Crystal & Space group & Theory & Remark & Result & experiment \\
\hline
ReB$_{4}$ & P6$_{3}$/mmc, #194 & vdW-DF2 & - & isotropic shear modulus 191 GPa; isotropic Young's modulus 466 GPa; isotropic Poisson's ratio 0.220; elastic constant C11 520 GPa; elastic constant C12 98.3 GPa; elastic constant C13 109 GPa & - \\
rutile NiF$_{2}$ & P4$_{2}$/mnm, #136 & HSEsol & - & lattice constant a 4.615 Å; lattice constant c 3.043 Å & a = 4.651, c = 3.084 Å (tetragonal) \\
ZnTe & F$\bar{4}$3m, #216 & PBE0 & - & static dielectric constant 10.0 & static permittivity 10.1 (300 K) \\
CsOs$_{2}$O$_{6}$ & Fd$\bar{3}$m, #227 & DFT (r2SCAN) & - & spin moment of Os 0.69 μB & - \\
Ruddlesden-Popper Sr2TiO4 & I4/mmm & DFT-LDA & without LO-TO splitting & highest zone-center phonon 575 cm-1 & highest zone-centre phonon 578 cm⁻¹ (powder, Raman) \\
YVO$_{4}$ & I4$_{1}$/amd, #141 & r2SCAN+D3 & - & volume 13.2 Å³/atom & volume 13.28 Å³/atom (diffraction) \\
YInO3 & P63cm & DFT-LDA & of the electrons alone, at long wavelengths & refractive index 2.11; birefringence 0.0348 & - \\
MnB$_{4}$ & P2$_{1}$/c, #14 & BEEF-vdW & - & magnetic moment 0.00 μB/atom & - \\
AlBr$_{3}$ & P2$_{1}$/c, #14 & BEEF-vdW & - & formation energy -1.14 eV/atom & formation enthalpy -511 kJ/mol (298 K) \\
alpha-MnSO$_{4}$ & - & MS2 & - & spin moment of Mn 4.17 μB & ordered moment 4.8 μB (for Mn, at 4.2 K, by neutron diffraction, on a polycrystal) \\
Lu$_{5}$Ge$_{3}$ & P6$_{3}$/mcm, #193 & MS2 & - & formation energy -0.81 eV/atom & formation enthalpy -744.8 kJ/mol (298.15 K) \\
cubic BaSnO3 & Pm-3m & HSE06+D3 & - & volume 13.7 Å³/atom & volume 13.87 Å³/atom (diffraction) \\